Simulation summary

With PBE+D4, we obtain for Mg7La intermetallic in P4/mmm ((001) plane strained biaxially by +1%) a mean atomic volume of 25 Å^3/atom.
With PBE+D3(BJ), we obtain for Al2NP in R-3m a mean atomic volume of 12 Å^3/atom.
With DFT (PBEsol), we obtain for SnCrO5 in Pm a mean atomic volume of 12 Å^3/atom.
Calculations on V2GaN in P63/mmc (-1% uniaxial strain along [0001]) with DFT (PBEsol) yield a mean atomic volume of 11 Å^3/atom.
Calculations on Ge5SiN8 in F-43m (+4.5% axial strain in the [111] direction) with DFT (PBEsol) yield a mean atomic volume of 10 Å^3/atom.
Calculations on Cd7Al intermetallic in P4/mmm with DFT (r2SCAN) yield a mean atomic volume of 21 Å^3/atom.
Calculations on the tantalum vanadium carbide Ta2VC3 in Immm with PET-OMAD-S (machine-learned potential) yield a mean atomic volume of 10 Å^3/atom.
With DFT (PBEsol), we obtain for delta1-molybdenum mononitride ((0001) plane strained biaxially by +0.8%) a mean atomic volume of 10 Å^3/atom. As measured, unstrained MoN (P63mc) has a volume of 10.01 Å³/atom (diffraction).
With DFT (r2SCAN), we obtain for the barium arsenide BaAs2 in P6/mmm a mean atomic volume of 29 Å^3/atom. Experimentally, BaAs2 (Pc) has a volume of 28.99 Å³/atom (diffraction).
Calculations on NbSnS2Se2 in P2/m ((100) plane strained biaxially by -1.6%) with PBE+D3(BJ) yield a mean atomic volume of 22 Å^3/atom.
With MACE-MPA-0 (machine-learned potential), we obtain for Be2NiZnAl2 in Pm (at 12 GPa) a mean atomic volume of 12 Å^3/atom.
With PET-MAD-S 1.6 (machine-learned potential), we obtain for SrSc2SnO6 in R32 (at 4 GPa) a mean atomic volume of 13 Å^3/atom.